Calculations on Bi4S4Br2ICl (space group Fmm2) with DFT-LDA yield a hole mass (harmonic mean over directions) of 0.511 m_e.

With DFT (PBEsol), we obtain for Ca$_2$GeO$_4$ (space group Fddd) a volume of 13.8 Å³ per atom. As measured, Ca2GeO4 (Pnma) has a volume of 14.46 Å³/atom (295 K, diffraction).

With DFT-LDA, we obtain for Ag$_2$PbTe$_3$ (space group Imm2) a bulk modulus of 48 GPa.

Calculations on Ga$_6$N$_2$P$_3$As (space group P3m1) (+2% equibiaxial strain in (0001)) with HSE06 hybrid DFT yield a computed band gap of 0.00 eV.

With DFT (PBEsol), we obtain for SnSi$_2$Ge$_3$ (space group P3m1) a volume of 23.6 Å³ per atom.

With PET-OMat-S (machine-learned potential), we obtain for NiSnSb (space group F-43m) an energy of formation of -0.11 eV per atom.

Calculations on La$_6$Zn$_4$AlIn (space group I4/mmm) with DFT (PBEsol) yield an energy of formation of -0.32 eV per atom.

Calculations on H$_3$OBr (space group R3m) with rVV10 (remark: doubtful: it relaxed to a cell whose proportions differ from the given one's by over 8%) yield an energy of formation of -0.86 eV per atom.

With DFT-LDA, we obtain for As$_2$SSe$_2$ (space group R-3m) (+3% equibiaxial strain in (0001)) a lowest optical phonon at the zone centre (negative if imaginary) of 57.83 cm⁻¹.

Calculations on RbCsTl$_2$BrCl$_3$ (space group Pm) with EV93 yield a computed smallest direct gap of 3.965 eV.

With LAK, we obtain for V$_2$NbSb (space group Ama2) (lattice fixed to that of Ti$_2$NbSb) a computed band gap of 0.00 eV.

With r2SCAN+SOC, we obtain for AuCu4Ag (space group F-43m) a density of states within about 0.2 eV of the Fermi level of 0.312 states/eV per atom.

With DFT (PBEsol), we obtain for AuNi2Sn (space group P4/mmm) an elastic Debye temperature of 271.8 K.

Calculations on ordered Ga$_{0.25}$Al$_{0.75}$ (space group Cmmm) with MACE-MPA-0 (machine-learned potential) yield a volume of 16.8 Å³ per atom.

Calculations on In2SbAsS6 (space group Pmn21) with PET-OMAD-S (machine-learned potential) yield an energy of formation of -0.40 eV per atom.

With SevenNet-0 (machine-learned potential), we obtain for Hf$_2$TiNbN (space group P4/mmm) a shear modulus (Hill average) of 44.32 GPa, a Young's modulus (Hill average) of 120.4 GPa, an elastic constant C11 of 248.0 GPa, an elastic constant C12 of 104.0 GPa, an elastic constant C13 of 100.8 GPa and an elastic constant C33 of 180.5 GPa.